DFT results

| compound | space group | method | average volume per atom [Å^3/atom] | lab value |
|---|---|---|---|---|
| defect chalcopyrite cadmium thiogallate | - | LDA | 21 | volume = 22.37 Å³/atom (diffraction) |
| Ga$_3$SmK$_3$B$_{12}$S$_{12}$I | P6$_3$22, hexagonal | r²SCAN | 21 | volume = 21.05 Å³/atom (293 K, diffraction) |
| FeTi | Pm-3m, cubic | optB86b-vdW | 13 | volume = 13.18 Å³/atom (diffraction) |
| Ni3Sn-type InSc$_3$ | - | vdW-DF-cx | 22 | volume = 23.13 Å³/atom (diffraction) |